Calculated properties

crystal & symmetry & case & method & remark & result & measured \\
\hline
MgLa2MoO6 & #148 & - & mBEEF & - & magnetic moment per atom 0.20 Bohr magnetons per atom & - \\
Ni3Tl2Se2 & R-3m & - & r²SCAN & - & V/N 18.4 Å3/atom & - \\
sodium chloride & - & +1.5% (110) biaxial strain & DFT-LDA & - & V/N 21.1 Å3/atom & unstrained NaCl (Fm-3m): volume = 22.19 Å³/atom (diffraction) \\
Sc6TeO12 & #148 & external pressure of 8 GPa & G0W0+BSE & - & binding energy Eb of the lowest-energy direct exciton 0.679 eV; reflectivity R(λ = 589 nm) 12.73 %; index of refraction at 589 nm 2.110 & - \\
Bi5GeS4 & #87 & - & r²SCAN-L & - & density of states N(E) averaged over approximately EF ± 0.2 eV 0.564 states/eV per atom & - \\
MnNi5 & #44 & in the unit cell of MnPd5 & HSE & - & magnetic moment per atom 0.78 Bohr magnetons per atom & - \\
wolframite-type nickel molybdate & - & - & PBEsol+U & - & magnetic moment per atom 0.33 Bohr magnetons per atom & - \\
Ba2SbSiAs & #11 & - & PET-OMat-S (machine-learned potential) & - & wavenumber of the lowest-lying optical phonon at the Brillouin zone centre (negative if imaginary) 29.96 cm⁻¹ & - \\
Co3Au7 & #12 & - & EAM (force field) & - & wavenumber of the lowest-lying optical phonon at the Brillouin zone centre (negative if imaginary) 42.38 cm⁻¹ & - \\
PtSnSe3 & #12 & - & HSE & - & theoretical energy gap 1.58 eV & - \\
LiVC2O6 & #148 & - & r²SCAN & - & bulk modulus B 82 GPa & - \\
Ba2IrPtIn4 & #38 & - & r²SCAN & doubtful & lattice constant c 11.66 Å & - \\
PbNiC2O6 & R-3m & - & LAK & - & theoretical energy gap 2.70 eV & - \\
Hf & R-3m & - & WC & - & theoretical energy gap 0.00 eV & Hf (hcp, P63/mmc): band gap = 0 eV (a metal, no gap) \\
RbKBrI & #123 & -0.8% (110) biaxial strain & DFT-LDA & - & V/N 38.7 Å3/atom & - \\
KTO & #221 & - & GGA-PBEsol & - & V/N 12.7 Å3/atom & volume = 12.69 Å³/atom (298 K, diffraction) \\
Sc2CoAl4Ge2 & #139 & - & r²SCAN & - & V/N 16.8 Å3/atom & - \\
Ir6NiRu & Cmmm & - & r²SCAN & - & V/N 13.8 Å3/atom & - \\
Fe2PdPt6 & #12 & - & SevenNet-0 (machine-learned potential) & without LO-TO splitting & highest-frequency Γ mode without LO–TO splitting 194 cm⁻¹ & - \\
SrWF6 & #225 & input cell with Fm-3m symmetry & r²SCAN & - & energy relative to the P312 phase -14.74 meV per atom & - \\
Mn2B & I4/mcm & - & r²SCAN & - & V/N 8.6 Å3/atom & volume = 9.29 Å³/atom (diffraction) \\
Y2SeO6 & #121 & - & revTPSS & - & V/N 13.6 Å3/atom & - \\
FeCo9Pt2 & #156 & +3% (11-20) biaxial strain & HSE & doubtful: the cells may be in different spin or electronic states, so their differences needn't come from the stated change & magnetic moment per atom 1.82 Bohr magnetons per atom & - \\
Cs3TaSe4 & #121 & external pressure of 1.5 GPa & HSE & - & electron effective mass 0.81 m0 & - \\